Compound  Space group  System  Theory  Remark  Result  experiment
PbBa₂  Pnma  n-type carriers  r2SCAN+SOC  The undoped crystal's own electrons and holes change the coefficient by 10 μV/K or more up to 10¹⁸ per cm³ at 300 K, up to 10¹⁹ at 600 K and up to 10²⁰ at 900 K, and the second set's often at heavier doping and lower temperature too. Those values hang on the gap, and on giving electrons and holes the same relaxation time. r2SCAN usually makes a gap too narrow. HSE06 gives these bands a gap of 0.28 eV  maximum PF/τ at 300 K with a Seebeck coefficient of at least 100 μV/K in magnitude 2.4 ×10¹⁰ W/(m K² s); maximum PF/τ at 600 K with a Seebeck coefficient of at least 100 μV/K in magnitude 8.9 ×10¹⁰ W/(m K² s)  -
AlGaCa₂O₅  Ima2  -  r2SCAN  -  spontaneous electric polarisation (P_s) 35.8 μC/cm²; barrier height for polarisation switching, upper bound 57.5 meV/atom; upper bound to the double-well depth of the polar distortion 57.5 meV/atom; upper bound on the theoretical polarization switching field 34.8 MV/cm; energy difference ΔE (non-polar reference minus polar structure) 57.5 meV/atom  -
PdHg₂Rb₂Br₈  C2/m  -  r2SCAN+SOC  The undoped crystal's own electrons and holes change the coefficient by 10 μV/K or more up to 10¹⁸ per cm³ at 900 K, and the second set's often at heavier doping and lower temperature too. Those values hang on the gap, and on giving electrons and holes the same relaxation time. r2SCAN usually makes a gap too narrow. HSE06 gives these bands a gap of 2.71 eV; The holes are so heavy that they may hop rather than move in bands, which the calculation assumes  intrinsic thermopower at 900 K with a scattering rate proportional to the density of states -972 uV/K  -
RbYO2  R-3m  at 600 K  r2SCAN  -  lattice component of thermal conductivity (κ_l) 3.5 W m-1 K-1; isotope-pure lattice thermal conductivity (LTC) 3.5 W m-1 K-1; polycrystalline lattice thermal conductivity (100 nm grain size) 3.0 W m-1 K-1; phonon thermal diffusivity D_ph 1.5 mm²/s; volumetric heat capacity at constant volume 2.34 MJ/(m³ K); heat-capacity-weighted relative anharmonic linewidth (% of phonon frequency) 4.1  -
CsAlSiO4  Pna21  holes  HSE06+SOC  -  Seebeck coefficient (1e+18 cm⁻³ doping, 900 K) 831 uV/K; Seebeck coefficient (1e+19 cm⁻³ doping, 900 K) 633 uV/K; Seebeck coefficient (1e+20 cm⁻³ doping, 900 K) 434 uV/K; Seebeck coefficient (1e+21 cm⁻³ doping, 900 K) 236 uV/K  -
hafnium(IV) nitride  R3̄m  -  r2SCAN  -  highest infrared-active longitudinal optical mode frequency 785 1/cm  -
PdIrMg₄Si₂  P6̄m2  -  r2SCAN  -  square root of the c-axis mean-square displacement (MSD) of Si at 298 K 0.100 angstrom; u_rms of Si perpendicular to c at 298 K 0.069 angstrom  -
Bi₂Sr₅O₂  P4/mmm  -  r2SCAN+SOC  The undoped crystal's own electrons and holes change the coefficient by 10 μV/K or more up to 10¹⁸ per cm³ at 600 K and up to 10¹⁹ at 900 K, and the second set's often at heavier doping and lower temperature too. Those values hang on the gap, and on giving electrons and holes the same relaxation time. r2SCAN usually makes a gap too narrow. HSE06 gives these bands a gap of 0.63 eV  intrinsic conductivity per unit relaxation time (σ/τ) at T = 300 K 0.00011 ×10¹⁸ per Ω m s; intrinsic conductivity per unit relaxation time (σ/τ) at T = 600 K 0.028 ×10¹⁸ per Ω m s; intrinsic conductivity per unit relaxation time (σ/τ) at T = 900 K 0.23 ×10¹⁸ per Ω m s  -
Ba2Lu2O5  P4/mmm  electrons  r2SCAN+SOC  -  highest power factor normalised by the relaxation time at 300 K 3.4 ×10¹⁰ W/(m K² s); highest power factor normalised by the relaxation time at 600 K 9.2 ×10¹⁰ W/(m K² s); highest power factor normalised by the relaxation time at 900 K 16 ×10¹⁰ W/(m K² s)  -
KGe2V3O9  P63/mmc  -  r2SCAN+U  without LO-TO splitting  top zone-centre optical mode 1019 1/cm  -
Fe₃YSr₂O₈  P4/mmm  T = 300 K  r2SCAN+U  -  cutoff frequency for 50% of the phonon heat transport in 100 nm grains 108 1/cm; cutoff frequency for 90% of the phonon heat transport in 100 nm grains 377 1/cm  -
Ta₂Ba₃S₈  P2/m  -  r2SCAN+rVV10  -  NN Ta–S separation 2.29 angstrom; NN Ba–S separation 3.16 angstrom  -
BiSrO₂I  Cmcm  -  r2SCAN  -  high-frequency dielectric constant 4.46; vibrational part of the static dielectric constant 8.35; index of refraction 2.11; birefringence 0.143; electronic zero-frequency reflectivity R(0) 0.128; electronic polarizability 14.9 Å³ per formula unit  -
SnCdAg₂Te₃S  Cm  -  r2SCAN+rVV10  -  avg. on-site spring constant k of Ag 52 N/m; avg. on-site spring constant k of Cd 71 N/m; avg. on-site spring constant k of Sn 157 N/m; avg. on-site spring constant k of Te 105 N/m; avg. on-site spring constant k of S 118 N/m  -
calcium iodide  P3̄m1  -  r2SCAN+rVV10  -  vibrational free energy at 50 K 17 meV/atom; vibrational free energy at 100 K 9 meV/atom; vibrational free energy at 200 K -23 meV/atom; vibrational free energy at 298 K -67 meV/atom; vibrational free energy at 600 K -244 meV/atom; vibrational free energy at 1000 K -539 meV/atom  -
shandite Sn₂Ni₃S₂  -  -  r2SCAN  -  dimensionless electron–phonon coupling (EPC) strength λ 0.38; share of the total EPC constant due to the three lowest-frequency phonon branches 21 %; T_c 0.17 K; superconducting Tc from anisotropic theory 0.19 K; Tc (McMillan) 0.19 K; superconducting transition temperature from the Allen–Dynes formula 0.19 K  -
HfAgSi₂O₇  C2  T = 300 K  r2SCAN  -  cutoff frequency for 50% of the phonon heat transport in 100 nm grains 85 1/cm; cutoff frequency for 90% of the phonon heat transport in 100 nm grains 306 1/cm  -
TlAlO2  Fd-3m  -  r2SCAN  -  mean atomic volume 16.0 Å³ per atom  TlAlO2 (R-3m): volume 14.90 Å³/atom (diffraction)
GaDy  Cmcm  -  r2SCAN  -  mean vibrational wavenumber of the Dy sublattice 90 1/cm; mean vibrational wavenumber of the Ga sublattice 144 1/cm  -
NiAs-type cobalt arsenide  -  -  r2SCAN  -  ΔH_f -0.17 eV per atom  CoAs (Pnma): formation enthalpy -40.6 kJ/mol (298.15 K)
chalcopyrite lithium indium telluride  I4̄2d  -  r2SCAN+rVV10 and r2SCAN  -  largest squared electromechanical coupling factor for thickness-shear vibration 0.3 %; maximum effective transverse piezoelectric coefficient e_31,f 0.07 C/m²; highest piezoelectric harvester figure of merit 0.05 GPa  -
In₂Te₂S  I4₁md  p-type transport  r2SCAN+SOC  -  maximum PF/τ at 300 K with a Seebeck coefficient of at least 100 μV/K in magnitude 20 ×10¹⁰ W/(m K² s)  -
Ag6TiF12  R-3  -  r2SCAN  -  first moment of the normalized phonon density of states 192 1/cm; θ_D (from mean phonon frequency) 368 K; largest gap in the vibrational density of states (VDOS) 60 1/cm; zero-point energy 35.6 meV/atom; specific isochoric heat capacity c_v at T = 298 K 0.466 J g⁻¹ K⁻¹  -
BaInAlF6  P3m1  at 300 K  r2SCAN  -  κ_L along a 0.87 W m-1 K-1; lattice thermal conductivity κ_l in the b direction 0.87 W m-1 K-1; lattice thermal conductivity along [001] 0.87 W m-1 K-1  -
Li3AuO3  P42/mnm  -  r2SCAN  -  avg. on-site spring constant k of Li 82 N/m; avg. on-site spring constant k of Au 458 N/m; avg. on-site spring constant k of O 200 N/m  -
Fe₂Ca₃N₄  Imm2  -  r2SCAN and HSE06  -  elastic modulus c44 31.8 GPa; elastic modulus c55 20.9 GPa; elastic modulus c66 33.8 GPa  -
MgCrF6  R-3  -  PBEsol+U  -  highest infrared-active longitudinal optical mode frequency 711 1/cm  -
Pb₂CO₃F₂  Pbcn  -  r2SCAN  -  vibrational free energy at 50 K 67 meV/atom; vibrational free energy at 100 K 63 meV/atom; vibrational free energy at 200 K 45 meV/atom; vibrational free energy at 298 K 19 meV/atom; vibrational free energy at 600 K -98 meV/atom; vibrational free energy at 1000 K -307 meV/atom  -
Ta₃S₄  P6₃/m  -  r2SCAN  -  maximum phonon frequency 393 1/cm; first moment of the normalized phonon density of states 233 1/cm; θ_D (from mean phonon frequency) 447 K; largest gap in the vibrational density of states (VDOS) 88 1/cm; zero-point energy 43.3 meV/atom; specific isochoric heat capacity c_v at T = 298 K 0.230 J g⁻¹ K⁻¹  -
AgY₅Se₈  F4̄3m  T = 300 K  r2SCAN+rVV10  -  force from third-order IFCs as % of that from second-order IFCs at classical thermal displacements 21; 4ph percentage of the scattering rate of heat-carrying modes 11; wave-like tunneling share of κ_L in percent 11  -
bismuth sulphate  C2/c  -  r2SCAN  -  average linear TEC at T = 100 K 10.4 ×10⁻⁶ K⁻¹; average linear TEC at T = 200 K 12.8 ×10⁻⁶ K⁻¹; average linear TEC at T = 300 K 13.8 ×10⁻⁶ K⁻¹; average linear TEC at T = 400 K 14.3 ×10⁻⁶ K⁻¹; average linear TEC at T = 500 K 14.6 ×10⁻⁶ K⁻¹  -
Sr2CoSi2O7  P-421m  at 600 K  r2SCAN+U  -  κ_L along a in a single 100 nm grain 1.3 W m-1 K-1; single-grain lattice thermal conductivity κ_l (b axis, 100 nm grain) 1.3 W m-1 K-1; κ_L along c in a single 100 nm grain 1.0 W m-1 K-1  -